Computed values

PBE+D3(BJ) gives Ta$_3$NbS$_8$ in Pmm2 (-1% biaxial strain in the (010) plane) an a-axis lattice constant of 3.265 Å, a unit-cell edge length b of 11.70 Å, a cell parameter along the c axis of 5.665 Å, a crystallographic density D$_x$ of 6.848 g cm⁻³, an average distance from each atom to its closest neighbor of 2.456 Å and a d$_{min}$(Ta–first shell) of 2.449 Å.
As measured, Pt5Al3 (Ge3Rh5 type, Pbam) has a = 5.417, b = 10.704, c = 3.956 Å (powder XRD with LaB6 standard, on the paper's own axes). As measured, unstrained Pt5Al3 (Pbam) has a density of 15.342 g/cm³ (X-ray). GGA-PBEsol predicts that Pt5Al3 in Pbam (+2.4% biaxial strain in the (001) plane) has an a-axis lattice constant of 5.540 Å, a unit-cell edge length b of 11.02 Å, a cell parameter along the c axis of 3.846 Å, a crystallographic density D$_x$ of 14.95 g cm⁻³, an average distance from each atom to its closest neighbor of 2.588 Å and a d$_{min}$(Pt–first shell) of 2.552 Å.
GGA-PBEsol predicts that SiSn in Cm (+2% biaxial strain in the (010) plane) has an a-axis lattice constant of 14.39 Å, a unit-cell edge length b of 4.156 Å, a cell parameter along the c axis of 7.465 Å, a crystallographic density D$_x$ of 4.432 g cm⁻³, an average distance from each atom to its closest neighbor of 2.538 Å and a d$_{min}$(Si–first shell) of 2.437 Å.
GGA-PBE predicts that In$_3$GaAlN$_5$ in R3m has an a-axis lattice constant of 3.405 Å, a cell parameter along the c axis of 42.13 Å, a crystallographic density D$_x$ of 6.021 g cm⁻³ and an average distance from each atom to its closest neighbor of 2.044 Å.
GGA-PBE predicts that RuPtGeSi in P21 (-2.25% biaxial strain in the (010) plane) has an a-axis lattice constant of 4.756 Å, a unit-cell edge length b of 4.984 Å, a cell parameter along the c axis of 4.782 Å, a crystallographic density D$_x$ of 11.63 g cm⁻³, an average distance from each atom to its closest neighbor of 2.508 Å and a d$_{min}$(Pt–first shell) of 2.494 Å.
DFT-LDA gives Hf$_2$ZrTiO$_8$ in Amm2 an a-axis lattice constant of 3.497 Å, a unit-cell edge length b of 6.984 Å, a cell parameter along the c axis of 10.16 Å, a crystallographic density D$_x$ of 8.354 g cm⁻³ and an average distance from each atom to its closest neighbor of 1.996 Å.
PBE+U predicts that ScBiFe$_2$O$_6$ in R3 has an a-axis lattice constant of 5.428 Å and a cell parameter along the c axis of 14.10 Å.
GGA-PBEsol gives ScInN$_2$ in R$\bar{3}$m (+1.5% biaxial strain in the (0001) plane) an a-axis lattice constant of 3.301 Å, a cell parameter along the c axis of 15.44 Å, a crystallographic density D$_x$ of 6.423 g cm⁻³, an average distance from each atom to its closest neighbor of 2.281 Å, a d$_{min}$(Sc–first shell) of 2.262 Å and a d$_{max}$ from Sc to its first coordination shell of 2.262 Å.
r²SCAN predicts that MgSnSiO$_5$ in Amm2 has an a-axis lattice constant of 9.824 Å, a unit-cell edge length b of 3.707 Å, a cell parameter along the c axis of 9.758 Å, a crystallographic density D$_x$ of 4.693 g cm⁻³, an average distance from each atom to its closest neighbor of 1.862 Å and a d$_{min}$(Si–first shell) of 1.677 Å.
In experiments on unstrained ZnS (8H, P63mc), a = 3.82, c = 24.96 Å. In experiments on unstrained ZnS (wurtzite, P63mc), the density is 4.0859 g/cm³ (298 K, X-ray diffraction). GGA-PBE predicts that 8H-ZnS in P63mc (-3% biaxial strain in the (0001) plane) has an a-axis lattice constant of 3.730 Å, a cell parameter along the c axis of 25.62 Å, a crystallographic density D$_x$ of 4.193 g cm⁻³, an average distance from each atom to its closest neighbor of 2.319 Å, a d$_{min}$(Zn–first shell) of 2.318 Å and a d$_{max}$ from Zn to its first coordination shell of 2.345 Å.
When SrZn13 (Fm-3c) is measured, a = 12.23 Å (NaZn13 type). GGA-PBEsol predicts that SrZn13 in Fm-3c has an a-axis lattice constant of 12.02 Å, a crystallographic density D$_x$ of 7.177 g cm⁻³, an average distance from each atom to its closest neighbor of 2.590 Å, a d$_{min}$(Zn–first shell) of 2.514 Å and a d$_{max}$ from Zn to its first coordination shell of 2.885 Å.
GGA-PBE gives Ga3AlN4 in Pmc21 an a-axis lattice constant of 3.195 Å, a unit-cell edge length b of 11.06 Å, a cell parameter along the c axis of 5.194 Å, a crystallographic density D$_x$ of 5.285 g cm⁻³, an average distance from each atom to its closest neighbor of 1.934 Å and a d$_{min}$(N–first shell) of 1.899 Å.
r²SCAN gives a two-dimensional crystal of CdH$_2$O$_2$ an a-axis lattice constant of 3.521 Å and a thickness excluding van der Waals radii of 4.137 Å.
In experiments on Bi (R-3m), the density is 9.808 g/cm³ (298 K). GGA-PBE gives Bi in P4/nmm an a-axis lattice constant of 4.636 Å, a cell parameter along the c axis of 3.266 Å, a crystallographic density D$_x$ of 9.888 g cm⁻³ and an average distance from each atom to its closest neighbor of 3.266 Å.
When Mn (cubic) at ambient pressure is measured, the density is 7.4 g/cm³ (293 K). GGA-PBE gives Mn in Fmmm (at 5 GPa) an a-axis lattice constant of 2.744 Å, a unit-cell edge length b of 3.959 Å, a cell parameter along the c axis of 4.035 Å, a crystallographic density D$_x$ of 8.326 g cm⁻³, an average distance from each atom to its closest neighbor of 2.408 Å and a d$_{min}$(Mn–first shell) of 2.408 Å.
r2SCAN+rVV10 predicts that CdSn$_5$S$_6$ in Pm has an a-axis lattice constant of 5.955 Å, a unit-cell edge length b of 3.999 Å, a cell parameter along the c axis of 12.08 Å, a crystallographic density D$_x$ of 5.253 g cm⁻³, an average distance from each atom to its closest neighbor of 2.618 Å and a β (conventional cell) of 99.27 °.
GGA-PBE predicts that HfAuGa in P$\bar{6}$m2 has an a-axis lattice constant of 4.481 Å, a cell parameter along the c axis of 6.310 Å, a crystallographic density D$_x$ of 13.48 g cm⁻³, an average distance from each atom to its closest neighbor of 2.724 Å, a d$_{min}$(Ga–first shell) of 2.592 Å and a d$_{max}$ from Ga to its first coordination shell of 2.592 Å.
GGA-PBE predicts that Mo2CoNiP2 in P-62m has an a-axis lattice constant of 5.808 Å, a cell parameter along the c axis of 7.563 Å, a crystallographic density D$_x$ of 8.376 g cm⁻³, an average distance from each atom to its closest neighbor of 2.284 Å, a d$_{min}$(Co–first shell) of 2.191 Å and a d$_{max}$ from Co to its first coordination shell of 2.816 Å.
r²SCAN predicts that MgZn$_7$S$_6$Se$_2$ in P3m1 (+3% biaxial strain in the (0001) plane) has an a-axis lattice constant of 3.997 Å, a cell parameter along the c axis of 24.92 Å, a crystallographic density D$_x$ of 4.009 g cm⁻³, an average distance from each atom to its closest neighbor of 2.372 Å, a d$_{min}$(Zn–first shell) of 2.334 Å and a d$_{max}$ from Zn to its first coordination shell of 2.459 Å.
GGA-PBE predicts that Bi4O4SeTe in C2/m has an a-axis lattice constant of 13.24 Å, a unit-cell edge length b of 3.976 Å, a cell parameter along the c axis of 7.953 Å, a crystallographic density D$_x$ of 9.185 g cm⁻³, an average distance from each atom to its closest neighbor of 2.549 Å and a β (conventional cell) of 107.1 °.
GGA-PBE predicts that CdZnS$_2$ in P$\bar{4}$m2 (+1% biaxial strain in the (110) plane) has an a-axis lattice constant of 3.994 Å, a cell parameter along the c axis of 5.803 Å, a crystallographic density D$_x$ of 4.341 g cm⁻³, an average distance from each atom to its closest neighbor of 2.428 Å, a d$_{min}$(Zn–first shell) of 2.385 Å and a d$_{max}$ from Zn to its first coordination shell of 2.385 Å.
GGA-PBE predicts that In$_3$GaTe$_4$ in I422 (+1.5% biaxial strain in the (001) plane) has an a-axis lattice constant of 8.578 Å, a cell parameter along the c axis of 7.124 Å, a crystallographic density D$_x$ of 5.857 g cm⁻³, an average distance from each atom to its closest neighbor of 3.029 Å, a d$_{min}$(In–first shell) of 2.852 Å and a d$_{max}$ from In to its first coordination shell of 3.608 Å.
In the lab, unstrained SrMnO3 (α, hexagonal four-layer, P63/mmc) shows a = 5.454, c = 9.092 Å (single crystal, X-ray diffraction). GGA-PBEsol predicts that 4H-SrMnO3 in P63/mmc (+0.8% uniaxial strain along [1-100]) (remark: not the ground state) has an a-axis lattice constant of 5.452 Å, a cell parameter along the c axis of 9.046 Å, a crystallographic density D$_x$ of 5.464 g cm⁻³, an average distance from each atom to its closest neighbor of 2.048 Å, a d$_{min}$(Sr–first shell) of 2.705 Å and a d$_{max}$ from Sr to its first coordination shell of 2.841 Å.
GGA-PBEsol predicts that MgZnSn$_2$O$_6$ in R3 (-1% biaxial strain in the (0001) plane) has an a-axis lattice constant of 5.239 Å, a cell parameter along the c axis of 14.21 Å, a crystallographic density D$_x$ of 6.239 g cm⁻³, an average distance from each atom to its closest neighbor of 2.027 Å, a d$_{min}$(Zn–first shell) of 2.022 Å and a d$_{max}$ from Zn to its first coordination shell of 2.022 Å.
GGA-PBEsol gives a sheet of BO2N (+1% uniaxial strain in its plane, at right angles to a shortest lattice vector) an a-axis lattice constant of 2.334 Å, a unit-cell edge length b of 2.777 Å, an average distance from each atom to its closest neighbor of 1.433 Å, a thickness excluding van der Waals radii of 2.617 Å, a d$_{min}$(O–first shell) of 1.369 Å and a d$_{max}$ from O to its first coordination shell of 1.498 Å.
GGA-PBEsol predicts that SnGe in C2/m has an a-axis lattice constant of 6.178 Å, a unit-cell edge length b of 5.544 Å, a cell parameter along the c axis of 5.968 Å, a crystallographic density D$_x$ of 7.041 g cm⁻³, an average distance from each atom to its closest neighbor of 2.735 Å and a β (conventional cell) of 118.0 °.
PBE+D3(BJ) gives ZrReS3Te in P3m1 an a-axis lattice constant of 3.393 Å, a cell parameter along the c axis of 12.46 Å, a crystallographic density D$_x$ of 6.701 g cm⁻³, an average distance from each atom to its closest neighbor of 2.528 Å, a d$_{min}$(Te–first shell) of 2.937 Å and a d$_{max}$ from Te to its first coordination shell of 2.937 Å.
DFT-LDA gives BaCaSn$_2$O$_6$ in P4/mmm (-2.4% biaxial strain in the (001) plane) an a-axis lattice constant of 3.942 Å, a cell parameter along the c axis of 8.182 Å, a crystallographic density D$_x$ of 6.671 g cm⁻³, an average distance from each atom to its closest neighbor of 2.148 Å, a d$_{min}$(O–first shell) of 1.972 Å and a d$_{max}$ from O to its first coordination shell of 2.084 Å.
GGA-PBEsol gives Cu$_3$Ni$_3$In$_2$Sb$_2$ in Pmm2 an a-axis lattice constant of 4.180 Å, a unit-cell edge length b of 5.216 Å, a cell parameter along the c axis of 7.309 Å, a crystallographic density D$_x$ of 8.751 g cm⁻³, an average distance from each atom to its closest neighbor of 2.492 Å and a d$_{min}$(In–first shell) of 2.615 Å.
GGA-PBEsol predicts that PbSiGe$_2$ in P3m1 (-0.8% uniaxial strain along [1-100]) has an a-axis lattice constant of 4.140 Å, a cell parameter along the c axis of 13.87 Å, a crystallographic density D$_x$ of 6.102 g cm⁻³, an average distance from each atom to its closest neighbor of 2.488 Å, a d$_{min}$(Si–first shell) of 2.353 Å and a d$_{max}$ from Si to its first coordination shell of 2.688 Å.
GGA-PBE gives TaNbMn$_2$Ru$_4$ in R$\bar{3}$m (-2% biaxial strain in the (0001) plane) an a-axis lattice constant of 4.293 Å, a cell parameter along the c axis of 21.81 Å, a crystallographic density D$_x$ of 11.28 g cm⁻³, an average distance from each atom to its closest neighbor of 2.639 Å, a d$_{min}$(Ru–first shell) of 2.637 Å and a d$_{max}$ from Ru to its first coordination shell of 2.731 Å.
GGA-PBE predicts that ZrMo$_3$Fe$_3$Ge$_6$ in Cmm2 (remark: not the ground state) has an a-axis lattice constant of 5.205 Å, a unit-cell edge length b of 9.209 Å, a cell parameter along the c axis of 8.412 Å, a crystallographic density D$_x$ of 8.091 g cm⁻³, an average distance from each atom to its closest neighbor of 2.607 Å and a d$_{min}$(Ge–first shell) of 2.550 Å.